Computed values

compound	symmetry	case	functional	remark	result	lab value
CuZrMg2	#139	-	r2SCAN meta-GGA	-	ΔEf -0.08 eV/atom	-
BeMgGe2As4	#82	-	Boltzmann equation in r2SCAN	-	fractional contribution of intermode tunnelling to κph at T = 300 K from the phonon Boltzmann equation in r2SCAN 0.24 %; lattice thermal conductivity anisotropy ratio κ_max/κ_min at 300 K (BTE, r2SCAN) 1.05; κ_lat along the lowest-conductivity axis (T = 300 K, BTE, r²SCAN) 21.66 W/(m·K); ⟨Γ/ω⟩ (phonon BTE, r2SCAN, 300 K) 0.61 %; average lattice thermal conductivity at 300 K from the Boltzmann transport equation with r2SCAN 22.44 W/(m·K)	-
half-Heusler BiPtSc	-	-	r2SCAN meta-GGA	-	shear modulus μ 48 GPa; Young's modulus of elasticity 126 GPa	-
ZnCuAgSiTe4	#82	-	Boltzmann equation in r2SCAN+rVV10	-	fractional contribution of intermode tunnelling to κph at T = 300 K from the phonon Boltzmann equation in r2SCAN 3.00 %; lattice thermal conductivity anisotropy ratio κ_max/κ_min at 300 K (BTE, r2SCAN) 1.28; κ_lat along the lowest-conductivity axis (T = 300 K, BTE, r²SCAN) 2.34 W/(m·K); ⟨Γ/ω⟩ (phonon BTE, r2SCAN, 300 K) 1.97 %; average lattice thermal conductivity at 300 K from the Boltzmann transport equation with r2SCAN 2.77 W/(m·K)	-
InLaO	#129	temperature: 300	r2SCAN meta-GGA	without scattering by electrons; metallic, and in good metals electrons carry most of the heat; the lattice part leaves out scattering by electrons, so may be too high	r2SCAN-BTE phonon thermal conductivity at 300 K, maximised over all directions 2.94 W/(m·K); κL (avg., isotopically pure, 300 K, r2SCAN-BTE) 2.30 W/(m·K); aa component of the lattice thermal conductivity tensor at 300 K (BTE with r2SCAN force constants) 2.94 W/(m·K); b-axis lattice thermal conductivity at 300 K from the Boltzmann transport equation with r2SCAN 2.94 W/(m·K); lattice thermal conductivity κL in the c direction at 300 K from the phonon BTE with the r2SCAN functional 0.99 W/(m·K)	-
alpha-HIO3	-	-	r2SCAN+D4	-	volume per atom 12.2 Å³/atom	volume 12.29 Å³/atom (diffraction)
Mn2FeTaO6	R3	(10-14) surface	r2SCAN meta-GGA	may be polar	surface energy γ 1.07 J m-2	-
Sn2La2O7 pyrochlore	-	-	r2SCAN meta-GGA	-	aa component of the lattice thermal conductivity tensor at 300 K (BTE with r2SCAN force constants) 7.44 W/(m·K); b-axis lattice thermal conductivity at 300 K from the Boltzmann transport equation with r2SCAN 7.44 W/(m·K); lattice thermal conductivity κL in the c direction at 300 K from the phonon BTE with the r2SCAN functional 7.44 W/(m·K); Λ at κ_cum/κL = 0.5 (r2SCAN phonon BTE, 300 K) 118.1 nm; κL (avg., isotopically pure, 300 K, r2SCAN-BTE) 7.47 W/(m·K); r2SCAN BTE 4ph share of heat-carrying phonon scattering at T = 300 K 5.0 %	-
Hf2Se	#194	-	r2SCAN+rVV10	-	total magnetic moment per atom 0.00 Bohr magnetons per atom	-
GdNa2KBr6	#146	-	a switching path (energies and Berry phases in r2SCAN+rVV10)	-	ideal polarisation reversal field 378.9 MV/cm	-
ZnLaPO	#129	temperature: 300, mass of: P, mass: 74.9	Boltzmann equation in r2SCAN, with P's mass set to 74.9	-	Tr(κph)/3 at T = 300 K from the phonon Boltzmann equation at the r2SCAN level, with one atomic species assigned a different mass 7.12 W/(m·K); phonon thermal conductivity κph in the highest-κ direction at 300 K, from the Boltzmann equation with r2SCAN and a modified mass for one element 8.88 W/(m·K); κ_lat along the lowest-conductivity axis (T = 300 K, BTE, r²SCAN, mass of one atomic species changed) 3.61 W/(m·K); ratio of κph along the most conductive direction to that along the least conductive at 300 K with one element assigned a different mass (Boltzmann transport, r²SCAN meta-GGA) 2.46; κ_lat (avg., isotopically pure, 300 K, r2SCAN-BTE, mass of one element modified) 7.18 W/(m·K); r²SCAN BTE mode-averaged phonon linewidth normalized by frequency at 300 K with mass substitution on one element 1.73 %	-
orthorhombic BaSiO3	-	-	a photodiode's simulation (drift-diffusion, with HSE06's gap and AMSET on r2SCAN's bands)	for evenly absorbed light, since the calculation absorbs none	photodiode cut-off frequency 0.13 GHz; saturation current density J_sat 71.0 A/cm²	-
CoHoGe3	#65	-	anisotropic Eliashberg theory in r2SCAN	-	r2SCAN superconducting critical temperature from the anisotropic Eliashberg equations 4.1 K	-
AlTh4Ge (001)	#97	-	r2SCAN+rVV10	-	surface energy γ 1.54 J m-2	-
NaGe2N3	#36	-	HSE06 hybrid DFT	-	calculated band gap Eg 4.01 eV	-
Al4Ca2Si5O18	#66	temperature: 300, mass of: Ca, mass: 24.3	Boltzmann equation in r2SCAN, with Ca's mass set to 24.3	-	r²SCAN BTE mode-averaged phonon linewidth normalized by frequency at 300 K with mass substitution on one element 1.24 %; share of κ_lat due to interband phonon tunnelling at 300 K (r2SCAN, Boltzmann equation, mass substitution on one element) 11.57 %; 4-phonon to total scattering rate ratio τ_4ph⁻¹/τ_tot⁻¹ for heat-carrying modes with one element's mass rescaled (phonon BTE, r2SCAN, 300 K) 11.6 %; Λ50 at 300 K (phonon BTE, r2SCAN, mass of one element changed) 72.7 nm	-
SnCs2Se3	#12	-	r2SCAN+rVV10	-	ρ 4.38 g/cm^3; decomposition energy ΔEd (compound minus competing phases) -29 meV/atom; atomization energy per atom 3.30 eV/atom	-
VCrMgO4	#74	-	r2SCAN meta-GGA	-	ρ 4.34 g/cm^3; decomposition energy ΔEd (compound minus competing phases) 3 meV/atom; atomization energy per atom 5.73 eV/atom	-
Au6Rb12O (10-11)	#148	-	r2SCAN+rVV10	perhaps lowered by a distortion	surface energy γ 0.18 J m-2	-
GaCuMn (0001)	#194	-	r2SCAN meta-GGA	-	surface energy γ 1.49 J m-2	-
stannite-type InZn2CuSe4	-	-	HSE06, with r2SCAN's spin-orbit correction	-	calculated band gap energy Eg of the photodiode material 1.38 eV	-
SnGa4Sb2Te	#82	temperature: 600, bands: hse06, carriers: electrons, doping: 19	phonons at Γ and the response to a field (r2SCAN+rVV10)	-	low-frequency dielectric constant used as input to AMSET 17.6; ħω_po 21 meV	-
Nb3Li4TeO12 (1-10)	#1	-	r2SCAN meta-GGA	perhaps lowered by a distortion	surface energy γ 0.66 J m-2	-
Pd5Sc6	#71	-	r2SCAN+DMFT at 600 K with a fixed double counting	-	relative change in resistivity for a tenfold reduction in the assumed scattering rate 88 %	-